Computed values

Ge2N2O in Imm2 by DFT (PBEsol) => calculated lowest direct bandgap 3.057 eV
Cd2Sc3InO8 in R-3m, -3.6% biaxial strain in the (0001) plane by revM11 => calculated lowest direct bandgap 9.762 eV
LiInO2 in P3m1 by DFT-LDA => calculated lowest direct bandgap 2.440 eV
Li3N in Pm-3m, +3% uniaxial strain along [001], other dimensions held by DFT (PBEsol) => calculated lowest direct bandgap 1.561 eV
wurtzite BeS, at 8 GPa by HSE12s => calculated lowest direct bandgap 6.303 eV
Cu3TaSe2Te2 in Cmm2 by evGW0@r2SCAN => calculated lowest direct bandgap 2.444 eV
Ag2In2SeS3 in C2, +1.5% biaxial strain in the (001) plane by HSE06 hybrid DFT => calculated lowest direct bandgap 1.357 eV, ΔE vs. the undeformed cell 2.274 meV per atom, mean in-plane normal stress in the tension-positive convention 0.944 GPa
RbAuSeTe2 in C2/c by r2SCANh => calculated lowest direct bandgap 1.402 eV
HP1-SiS2 in P21/c, at 4 GPa by r2SCAN+D3(BJ) => calculated lowest direct bandgap 2.977 eV
Be2SnSiAs4 in I-4, +0.8% biaxial strain in the (110) plane by evGW0@r2SCAN => calculated lowest direct bandgap 1.630 eV
GeH3Cl in Cmc21 by evGW@r2SCAN => calculated lowest direct bandgap 9.123 eV
wurtzite-kesterite Ag2ZnSnS4, +1.5% biaxial strain in the (001) plane, other dimensions held by HISS+SOC => calculated lowest direct bandgap 2.396 eV, ΔE vs. the undeformed cell 4.300 meV per atom, mean in-plane normal stress in the tension-positive convention 1.926 GPa
RbBa2SbO in P4/mmm, on the lattice of KBa2SbO by ωB97X => calculated lowest direct bandgap 4.726 eV
BaS3 in Aea2, +2.4% uniaxial strain along [010], other dimensions held by r2SCAN meta-GGA => calculated lowest direct bandgap 1.420 eV; vs observed: BaS3 (P-421m): optical gap 2.6 eV (give or take 0.1, at room temperature, from a Tauc plot of transmittance, on a polycrystalline film)
MgCd2Hg2Se5 in I-4m2, -3.6% uniaxial strain along [110] by HSE06 hybrid DFT => calculated lowest direct bandgap 0.849 eV, ΔE vs. the undeformed cell 2.986 meV per atom, stress along the uniaxial loading direction (positive for tension) -0.876 GPa
CdZn3SSe3 in P3m1 by HSE06 hybrid DFT => calculated lowest direct bandgap 1.890 eV
MgScCuP2 in P3m1 by HSE06 hybrid DFT (remark: doubtful) => calculated lowest direct bandgap 1.446 eV
CsCu2Cl2I in P21/m by evGW@r2SCAN => calculated lowest direct bandgap 4.180 eV
SrY2F8 in C2/m, -1.5% uniaxial strain along [001], other dimensions held by HISS => calculated lowest direct bandgap 10.65 eV
Cs2NaInH6 in Fm-3m by r2SCAN+D3(BJ) => calculated lowest direct bandgap 2.223 eV
CsRb2NbSe3Te in Cm, +3% uniaxial strain along [010] by HISS => calculated lowest direct bandgap 2.934 eV, ΔE vs. the undeformed cell 1.439 meV per atom, stress along the uniaxial loading direction (positive for tension) 0.365 GPa
MgCdZn2S4 in P-42m, on the lattice of MgCdZn2Se4 by HSE06 hybrid DFT => calculated lowest direct bandgap 2.606 eV
hexagonal-diamond Ge in P63/mmc, +0.8% biaxial strain in the (0001) plane by HSE06 hybrid DFT => calculated lowest direct bandgap 0.166 eV
BrF3 in Cmc21 by HSE06+D3(BJ) => calculated lowest direct bandgap 4.628 eV